Computed values

At the N12 level, rhombohedral Ba₃SrO₃ in R3m, rhombohedral shows a cell volume per atom of 29.7 Å³ per atom.
According to DFT-PBEsol, SrAg4 in I4/mmm has a cell volume per atom of 22.3 Å³ per atom.
According to MACE-MPA-0 (machine-learned potential), orthorhombic B₃AlNP₃ in Amm2, orthorhombic has a cell volume per atom of 11.9 Å³ per atom.
According to PET-OMat-S (machine-learned potential), monoclinic TaNb₃C₅ in Cm, monoclinic has a cell volume per atom of 12.2 Å³ per atom.
At the r2SCAN+D3(BJ) level, tetragonal indium nitride (InN) in P4₂/mnm, tetragonal shows a cell volume per atom of 16.2 Å³ per atom. In experiments on InN (P63mc), the volume is 15.39 Å³/atom (diffraction).
At the DFT-PBEsol level, CsRbSn2Bi2 in Cm shows a cell volume per atom of 41.1 Å³ per atom.
According to DFT-PBEsol, orthorhombic MgBe₅NiO₈ in Immm, orthorhombic has a cell volume per atom of 7.1 Å³ per atom.
At the rVV10 level, tetragonal Zn₃Sn₅O₈ in P4mm, tetragonal shows a cell volume per atom of 17.4 Å³ per atom.
At the DFT-r2SCAN level, monoclinic Co₂Ag₂CuRu in C2/m, monoclinic shows a cell volume per atom of 14.0 Å³ per atom.
At the BEEF-vdW level, trigonal AlIn₂B₃P₃Sb₃ in P31m, trigonal shows a cell volume per atom of 21.6 Å³ per atom.
According to PET-OMat-S (machine-learned potential), HoPdBi in F-43m has a cell volume per atom of 25.2 Å³ per atom.
According to PET-OMat-S (machine-learned potential), InGa5P2As4 in Pm has a cell volume per atom of 23.7 Å³ per atom.
According to PET-OMAD-S (machine-learned potential), trigonal CdZn₂S₃ in P31m, trigonal has a cell volume per atom of 21.0 Å³ per atom.
According to DFT-r2SCAN, MgTl2SiSe4 in I-42m has a cell volume per atom of 27.0 Å³ per atom.
According to PET-MAD-S 1.6 (machine-learned potential), orthorhombic Ga₃NPSb in Imm2, orthorhombic has a cell volume per atom of 19.3 Å³ per atom.
According to DFT-PBEsol, cubic V₇Ir in Im3̄m, cubic has a cell volume per atom of 12.9 Å³ per atom.
At the DFT-r2SCAN level, rutile lead dioxide shows a cell volume per atom of 14.2 Å³ per atom. As measured, PbO2 (P42/mnm) has a volume of 13.88 Å³/atom (diffraction).
According to DFT-r2SCAN, monoclinic Mn₄Fe₈CoNi in C2, monoclinic has a cell volume per atom of 12.6 Å³ per atom.
At the PET-MAD-S 1.6 (machine-learned potential) level, tetragonal Sc₂Ge in P4/nmm, tetragonal shows a cell volume per atom of 20.9 Å³ per atom.
At the DFT (LDA) level, monoclinic PtSTe in Cm, monoclinic shows a cell volume per atom of 22.2 Å³ per atom.
According to DFT-PBEsol, cubic Y₂NiZn in Fm3̄m, cubic has a cell volume per atom of 20.1 Å³ per atom.
At the DFT-PBEsol level, Ca2PbBr6 in P-31m shows a cell volume per atom of 33.0 Å³ per atom.
According to DFT-PBEsol, monoclinic IST (In₃SbTe₂) in C2/c, monoclinic has a cell volume per atom of 28.5 Å³ per atom.
According to MACE-MPA-0 (machine-learned potential), tetragonal ordered Hf₀.₂Zr₀.₈Zn in P4/mmm, tetragonal has a cell volume per atom of 18.4 Å³ per atom.